carbon dioxide [#62] (pressurized to 2 GPa) was studied in HSE06+D3, where its atomic volume equals 13 Å3/atom. When CO2 (Pa-3) at ambient pressure is measured, the volume is 14.82 Å³/atom (150 K, diffraction).